Calculated properties

yttrium monoiodide (YI), free-standing 2D crystal | DFT (PBEsol) | average DOS within approximately ±0.4 eV of the Fermi level 1.077 states/eV per atom
ordered CdTe0.5Se0.5 [P-4m2, No. 115] | DFT (PBEsol) | bulk modulus K 47 GPa
CdSnBr4 [C2/m] | rev-vdW-DF2 | mean atomic volume 32 A^3/atom
ordered MoSe0.5Te1.5 [P21/m, No. 11] | rev-vdW-DF2 | Voigt–Reuss–Hill shear modulus 30.64 GPa | VRH Young's modulus 73.63 GPa
A-type yttrium oxide(11-20) slab, 7.3 Å slab | DFT-LDA | surface energy σ 1.8 J m⁻²; vs observed: Y2O3 (cubic, Ia-3): mean surface energy 1.66 J/m² (surface enthalpy)
Ru [Fm-3m], neutral Ru vacancy, 27-atom cell | DFT (PBE) | average DOS within approximately ±0.4 eV of the Fermi level 1.121 states/eV per atom
Zn2PBr [R3m, No. 160], free-standing 2D crystal, 3-layer stack | HSE06 hybrid DFT (remark: doubtful: the run may have ended in a false, metastable or unconverged electronic or spin state) | VBM depth below vacuum 4.5 eV
alpha-ZrSi [Pnma], neutral Si interstitial, 32-atom cell, Zr-rich | PET-OMat-S (machine-learned potential) | energy of formation 5.8 eV
mercury zinc telluride (Hg2ZnTe3) [Imm2, No. 44], (010) surface, 13.8 Å slab | rSCAN | electron affinity χ 4.3 eV
zirconium vanadium carbide (ZrVC2) [P4/mmm, No. 123], (110) surface, 4.4 Å slab | DFT (PBEsol) | work function Φ 3.3 eV
gallium aluminum antimonide (GaAl5Sb6) [Cm, No. 8], neutral vacant Sb site (VSb) (site 4 of 6), 36-atom supercell, referenced to the pure elements | DFT (PBEsol) (remark: doubtful) | energy of formation 3.2 eV
tungsten ditelluride (WTe2) [Pmn21, No. 31] | SevenNet-l3i5 (machine-learned potential) (remark: doubtful: it includes the strain energy of another functional's geometry) | ΔEf -0.1 eV/atom; vs observed: formation enthalpy -38 kJ/mol (single crystal, 298.15 K, fluorine combustion calorimetry)
HfSn3S2Se6 [P3m1], As substituting for Se (site 3 of 6), 1 in 18 | PBE+D3(BJ) | calculated occupied-unoccupied gap 0.000 eV
Ti2Ni2GeSi [Pmn21] | DFT (PBEsol) | calculated bandgap energy 0.0 eV
Mg2ZnO3, (001) film, about 9 Å thick ({110} on the underlying cubic axes) | DFT-LDA | electron affinity χ 3.2 eV
ordered Sn0.5Ge0.25Si0.25(11-20) slab [R3m, No. 160], H-capped slab of thickness 4.3 Å | PET-OMAD-S (machine-learned potential) | surface energy referenced to the bulk and molecular H2 0.345 J m⁻²
SnSi5C3Ge3 [P1, No. 1], As atom occupying a Ge lattice site (AsGe) (site 1 of 3), sublattice concentration 1/6 | DFT (PBEsol) | average DOS within approximately ±0.4 eV of the Fermi level 0.144 states/eV per atom
GaAlNAs(11-20) slab [R3m, No. 160], 7.2 Å slab | r²SCAN+rVV10 (remark: doubtful: it includes the strain energy of another functional's geometry) | surface energy σ 0.5 J m⁻²
silicon (Si) | Tersoff (force field) | mean atomic volume 20 A^3/atom; vs observed: volume 20.02 Å³/atom (298 K, diffraction)
Hf2GeSiO8 [I-4] | DFT (PBE) | mean atomic volume 10 A^3/atom
AgCuAl2 intermetallic [R3m, No. 160], (11-20) surface, 7.2 Å slab | DFT (PBE) | work function Φ 4.3 eV
boron nitride (BN) [P-6m2, No. 187], free-standing 2D crystal, 3-layer stack | DFT-LDA | calculated minimum direct energy gap 4.369 eV; vs observed: BN (hexagonal layered, P63/mmc): smallest direct gap 6.36 eV (film, 300 K, photocurrent excitation spectroscopy)
6R-tantalum disulfide [R3m, No. 160], Se atom occupying a S lattice site (SeS) (site 4 of 4), sublattice concentration 1/16 | r2SCAN meta-GGA (remark: doubtful: it includes the strain energy of another functional's geometry) | substitution energy 0.4 eV
D022-TiGa3(100) slab, 7.6 Å slab | PBE+rVV10L | average DOS within approximately ±0.2 eV of the Fermi level 0.775 states/eV per atom
ordered InP0.5As0.5 [R3m, No. 160], neutral In self-interstitial (In_i), 28-atom supercell, referenced to the pure elements | DFT (PBE) (remark: doubtful) | energy of formation 2.4 eV
wurtzite CdS [P63mc], P substituting for S, under +0.75% of biaxial strain in the (0001) plane, 1 in 18 | AM05 | calculated widest DOS gap near the Fermi level EF 0.919 eV | calculated occupied-unoccupied gap 0.000 eV; vs observed: undoped CdS (greenockite, P63mc): band gap 2.4 eV
FePtNi2 intermetallic [Imma, No. 74], (110) surface, 8.5 Å slab | BLYP (remark: doubtful: it includes the strain energy of another functional's geometry) | surface energy σ 1.3 J m⁻²
ordered Mg0.5Zn0.5O [P3m1, No. 156], Ga atom occupying a Zn lattice site (GaZn) (site 2 of 3), sublattice concentration 1/9 | DFT (PBEsol) | calculated widest DOS gap near the Fermi level EF 1.339 eV | calculated occupied-unoccupied gap 0.000 eV; vs observed: Mg0.5Zn0.5O (alloy): band gap 4.5 eV (film)
antimony (Sb), (0001) thin film, ≈15-Å-thick layer | DFT (PBEsol) | work function Φ 4.2 eV
Ag5PS4Cl2 [Amm2, No. 38], Sb atom occupying a S lattice site (SbS) (4-fold site), sublattice concentration 1/12 | DFT (PBE) (remark: doubtful: it includes the strain energy of another functional's geometry) | substitution energy 1.7 eV
HfTiGe2Si2 [F222, No. 22] | r2SCAN meta-GGA | cell length a 5.024 Å | length of lattice vector b 8.621 Å | c lattice constant 8.813 Å
ordered RbCl0.5I0.5 [P4/mmm, No. 123] | PBE+D3(BJ) | calculated bandgap energy 3.4 eV